1. ε-InSe (P-6m2), sheet, 2 layers: optB86b-vdW ionization potential 5.79 eV
2. Mg3H2Cl4 (I4/mmm), (100) surface, 14.6 Å film: DFT-PBEsol ionization potential 7.34 eV
3. GeBiSbTe4 (R3m), two-dimensional structure, 2 layers: LAK (remark: doubtful) ionization potential 5.05 eV
4. rhombohedral BiI3 (R-3), sheet, 2 layers: PBEsol+D3(BJ) ionization potential 6.14 eV; vs expt.: BiI3 (R-3): ionisation energy 6 eV (film, ultraviolet photoelectron spectroscopy)
5. ordered Mg0.5Zn0.5O (R-3m), (11-20) facet, 4.5 Å film: DFT-PBE ionization potential 4.31 eV
6. tetradymite-type Bi2Te2Se (R-3m), two-dimensional structure, 2 layers: PBE+D3 ionization potential 5.18 eV
7. wurtzite aluminum antimonide, (10-10) facet, 15.2 Å film: DFT-PBE ionization potential 4.81 eV; vs expt.: AlSb (phase not stated): ionisation energy 5.22 eV (photothreshold)
8. Hf4CP4 (I4/mmm), (100) surface, 4.5 Å film: DFT-PBE ionization potential 4.45 eV
9. BiSbSeTe2 (Cm), (010) facet, 8.5 Å film: PBE+D3 ionization potential 4.46 eV
10. ordered In0.5Ga0.5S0.5Te0.5, two-dimensional structure: DFT-PBE (remark: doubtful) ionization potential 4.50 eV
11. beta-Ga2O3 (C2/m), (100) surface, 17.9 Å film: DFT-r2SCAN ionization potential 7.31 eV
12. ordered GaSe0.5S0.5 (R3m), two-dimensional structure, 4 layers: DFT (LDA) (remark: doubtful) ionization potential 5.87 eV